Simulation summary

Q: What does GGA-PBEsol give for TiMoSe3Te [P3m1] (on the lattice of WMoSe3Te)?
A: The calculated E_gap is 0.0 eV.

Task: estimate the WC result for HgTe [P3221] (at 1 GPa).
Answer: calculated E_gap 0.3 eV
Experimentally, HgTe (F-43m) at ambient pressure has a band gap of 0 eV (a semimetal, at an unstated temperature).

Task: estimate the PBE0@PBE result for ordered Ge0.5Si0.5O2 [I4_1md].
Answer: calculated E_gap 5.8 eV

Q: What does DFT-LDA give for GaBN2 [Aem2]?
A: The calculated E_gap is 2.6 eV.

Q: What does PBEsol+D3(BJ) give for β-silicon nitride?
A: The calculated E_gap is 4.1 eV.
Experiment gives Si3N4 (amorphous) a band gap of 5.0 eV (298 K).

Task: estimate the r2SCANh result for ZnSnSb2 [I-42d].
Answer: calculated E_gap 0.4 eV
As measured, it has a band gap of 0.4 eV (chalcopyrite).

Task: estimate the GGA-PBE result for RuCu2Al6 [I4/mmm] (at 3 GPa).
Answer: calculated E_gap 0.0 eV

Task: estimate the DFT-LDA result for FeNiHgPb [P4mm].
Answer: calculated E_gap 0.0 eV

Task: estimate the HSE06 hybrid DFT result for H4MnO2Br2 [C2/m] (+3% uniaxial strain along [010], other dimensions held) (remark: not the ground state).
Answer: calculated E_gap 4.4 eV

Q: What does revTPSS give for Ru3O [P-31c]?
A: The calculated E_gap is 0.0 eV.

Q: What does GGA-PBEsol give for Cr2WMoN4 [P3m1] (+0.8% biaxial strain in the (0001) plane)?
A: The calculated E_gap is 0.0 eV.

Task: estimate the GGA-PBEsol result for CrCoBr4 [Cmmm] (at 4 GPa).
Answer: calculated E_gap 0.0 eV

Q: What does GGA-PBEsol give for TiNbO4 [I-4m2] (at 2.5 GPa)?
A: The calculated E_gap is 0.0 eV.

Task: estimate the GGA-PBE result for rock-salt tantalum monocarbide (-1% uniaxial strain along [111]).
Answer: calculated E_gap 0.0 eV

Task: estimate the GGA-PBEsol result for ordered AlSb0.25As0.75 [P-43m].
Answer: calculated E_gap 0.7 eV

Q: What does DFT-LDA give for AuCu2Sn [Amm2]?
A: The calculated E_gap is 0.0 eV.